{"compound": "CsIO2F2", "space_group": "Pca2_1", "method": "r2SCAN+rVV10", "volume per atom [Å³ per atom]": 19.8}
{"compound": "ICl", "space_group": "P2_1/c", "observed": "volume 35.72 Å³/atom (diffraction)", "method": "rev-vdW-DF2", "volume per atom [Å³ per atom]": 33.4}